Simulation summary

1. ordered HgTe0.5S0.5 [R-3m]: LDA volume 23 A^3/atom
2. ordered Ta0.5Nb0.5N [P-6m2]: MS2 (remark: doubtful: it includes the strain energy of another functional's geometry) enthalpy of formation -1.1 eV per atom
3. Ca1 O2 Pb1 [P-6m2]: PBE enthalpy of formation -1.8 eV per atom
4. Tl3AsSe2S [Cm], at 2 GPa: GLLB-SC calculated direct band gap 0.684 eV
5. trigonal potassium hexafluorogermanate, +0.75% strain applied along the [0001] axis: PBEsol (remark: without LO-TO splitting) top zone-centre optical mode 582 cm-1 [lab value: unstrained K2GeF6 (P-3m1): highest zone-centre phonon = 630 cm⁻¹ (powder, Raman)]
6. ordered Ga0.4Al0.6P0.8As0.2 [R3m], lattice parameters set to In2Al3P4As values: PBEsol calculated direct band gap 1.056 eV
7. HfNbV2O8 [P2]: PET-OMat-S (machine-learned potential) volume 13 A^3/atom
8. 8H-silicon carbide, -0.75% strain applied along the [11-20] axis: MACE-MPA-0+D3(BJ) (machine-learned potential) volume 10 A^3/atom [lab value: unstrained SiC (8-layer polytype, P63mc): volume = 10.34 Å³/atom (diffraction)]